First-principles data

Li2ZrWO6 in P4/m / r2SCAN+rVV10 / elastic stiffness coefficient c33 480.6 GPa / elastic stiffness coefficient c44 58.76 GPa
ZrSi5N8 in I-4 / GFN1-xTB (tight binding) / elastic stiffness coefficient c33 241.8 GPa / elastic stiffness coefficient c44 74.89 GPa / ν (Hill average) 0.361 / aggregate compressional wave velocity V_P 8.598 km s⁻¹ / v_t (polycrystal) 4.007 km s⁻¹ / Debye temperature from elastic wave velocities 603.5 K
K4HBr3 in P4/mmm / PBEsol / elastic stiffness coefficient c33 35.50 GPa / elastic stiffness coefficient c44 5.45 GPa
GeSi3 in P3m1 / LDA / elastic stiffness coefficient c33 213.6 GPa / elastic stiffness coefficient c44 49.89 GPa
NbAu2 in P6/mmm, at 3 GPa / PBEsol / elastic stiffness coefficient c33 462.9 GPa / elastic stiffness coefficient c44 51.64 GPa / ν (Hill average) 0.335 / aggregate compressional wave velocity V_P 4.534 km s⁻¹ / v_t (polycrystal) 2.260 km s⁻¹ / Debye temperature from elastic wave velocities 296.1 K
wurtzite ZnTe / LDA / elastic stiffness coefficient c33 109.0 GPa / elastic stiffness coefficient c44 21.18 GPa
argutite (GeO2) / r2SCAN / elastic stiffness coefficient c33 586.1 GPa / elastic stiffness coefficient c44 158.3 GPa / ν (Hill average) 0.253 / aggregate compressional wave velocity V_P 8.500 km s⁻¹ / v_t (polycrystal) 4.886 km s⁻¹ / Debye temperature from elastic wave velocities 768.1 K [observed: C33 599.4 GPa (rutile structure, 298 K), C44 161.5 GPa (single crystal, ultrasonics), Poisson's ratio 0.26 (tetragonal, isotropic average), longitudinal speed of sound 8.56 km/s (rutile, 293 K, Hill average of single-crystal elastic constants, ultrasonic pulse), transverse speed of sound 4.9 km/s (rutile, 298 K), Debye temperature 773.3 K (rutile, 293 K, from elastic constants, Hill average of single-crystal elastic constants, ultrasonic pulse)]
hexagonal diamond Si in P63/mmc / GFN1-xTB (tight binding) / elastic stiffness coefficient c33 171.2 GPa / elastic stiffness coefficient c44 34.60 GPa / ν (Hill average) 0.271 / theoretical Vickers hardness (H_v, empirical model) 6.768 GPa / aggregate compressional wave velocity V_P 8.208 km s⁻¹ / v_t (polycrystal) 4.601 km s⁻¹ [observed: Si (Fd-3m): Poisson's ratio 0.223 (isotropic aggregate from single-crystal elastic data), Vickers hardness 12 GPa, longitudinal speed of sound 9101 m/s, or 9.101 km/s, transverse speed of sound 5.34 km/s]
K2SnF6 in P-3m1 / PBE / elastic stiffness coefficient c33 35.12 GPa / elastic stiffness coefficient c44 5.29 GPa / ν (Hill average) 0.332 / aggregate compressional wave velocity V_P 3.260 km s⁻¹ / v_t (polycrystal) 1.635 km s⁻¹ / Debye temperature from elastic wave velocities 214.1 K
MgHg4S5 in I-4m2 / r2SCAN / elastic stiffness coefficient c33 67.74 GPa / elastic stiffness coefficient c44 23.73 GPa / ν (Hill average) 0.377 / aggregate compressional wave velocity V_P 3.506 km s⁻¹ / v_t (polycrystal) 1.557 km s⁻¹ / Debye temperature from elastic wave velocities 178.2 K
GaAlP2 in P-4m2 / PBE / elastic stiffness coefficient c33 120.6 GPa / elastic stiffness coefficient c44 60.25 GPa
ZnGeTi2O6 in R3 / PBE / elastic stiffness coefficient c33 140.4 GPa / elastic stiffness coefficient c44 19.31 GPa / ν (Hill average) 0.390 / aggregate compressional wave velocity V_P 6.019 km s⁻¹ / v_t (polycrystal) 2.555 km s⁻¹ / Debye temperature from elastic wave velocities 382.4 K
SiGe in R-3m, on the lattice of SiSn / PBEsol / elastic stiffness coefficient c33 64.47 GPa / elastic stiffness coefficient c44 35.40 GPa / ν (Hill average) -0.051 / aggregate compressional wave velocity V_P 4.802 km s⁻¹ / v_t (polycrystal) 3.478 km s⁻¹ / Debye temperature from elastic wave velocities 374.3 K
CdSnS2 in R-3m / PBE / elastic stiffness coefficient c33 86.98 GPa / elastic stiffness coefficient c44 29.40 GPa / ν (Hill average) 0.313 / aggregate compressional wave velocity V_P 4.302 km s⁻¹ / v_t (polycrystal) 2.245 km s⁻¹ / Debye temperature from elastic wave velocities 262.3 K
WMoO4 in P-6m2 / PBE+D3(BJ) / elastic stiffness coefficient c33 59.00 GPa / elastic stiffness coefficient c44 10.69 GPa / reciprocal of the direction-averaged inverse hole effective mass 0.494 m0
Ba2NbZrO6 in P4/mmm / r2SCAN / elastic stiffness coefficient c33 325.8 GPa / elastic stiffness coefficient c44 84.84 GPa
NaMgAs in P6_3/mmc / PBE / elastic stiffness coefficient c33 14.06 GPa / elastic stiffness coefficient c44 21.29 GPa / ν (Hill average) 0.232 / aggregate compressional wave velocity V_P 4.121 km s⁻¹ / v_t (polycrystal) 2.434 km s⁻¹ / Debye temperature from elastic wave velocities 281.7 K
Cd2BeS2Se in P3m1 / PBE / elastic stiffness coefficient c33 125.1 GPa / elastic stiffness coefficient c44 14.57 GPa / ν (Hill average) 0.390 / aggregate compressional wave velocity V_P 4.006 km s⁻¹ / v_t (polycrystal) 1.700 km s⁻¹ / Debye temperature from elastic wave velocities 200.8 K
TlSbO3 in R-3 / PBE / elastic stiffness coefficient c33 2.40 GPa / elastic stiffness coefficient c44 1.83 GPa / ν (Hill average) 0.263
W3MoS8 in P-6m2 / GFN1-xTB (tight binding) (remark: doubtful: it relaxed to a cell whose proportions differ from the given one's by over 8%) / elastic stiffness coefficient c33 84.77 GPa / elastic stiffness coefficient c44 11.04 GPa
TaNbS4 in P-6m2 / rev-vdW-DF2 / elastic stiffness coefficient c33 58.01 GPa / elastic stiffness coefficient c44 19.16 GPa
AgGaTe2 in I-42d / PBE / elastic stiffness coefficient c33 55.79 GPa / elastic stiffness coefficient c44 21.73 GPa / ν (Hill average) 0.336 / aggregate compressional wave velocity V_P 3.404 km s⁻¹ / v_t (polycrystal) 1.690 km s⁻¹ / Debye temperature from elastic wave velocities 177.4 K [observed: longitudinal speed of sound 2.99 km/s, Debye temperature 212 K (chalcopyrite)]
trigonal Te / PBE / elastic stiffness coefficient c33 63.59 GPa / elastic stiffness coefficient c44 29.19 GPa / ν (Hill average) 0.214 / aggregate compressional wave velocity V_P 2.587 km s⁻¹ / v_t (polycrystal) 1.560 km s⁻¹ / Debye temperature from elastic wave velocities 157.0 K [observed: C33 71.7 GPa (trigonal, single crystal, 298 K), C44 31.3 GPa (single crystal, 295 K, sound velocity), Poisson's ratio 0.33 (hexagonal), longitudinal speed of sound 2610 m/s, transverse speed of sound 1.41 km/s (polycrystal, 98% dense, ultrasonic pulse-echo), Debye temperature 153 K (low-temperature value)]
Zn2SSe in P-4m2 / PBE / elastic stiffness coefficient c33 87.18 GPa / elastic stiffness coefficient c44 40.64 GPa / ν (Hill average) 0.297 / aggregate compressional wave velocity V_P 4.750 km s⁻¹ / v_t (polycrystal) 2.554 km s⁻¹ / Debye temperature from elastic wave velocities 303.7 K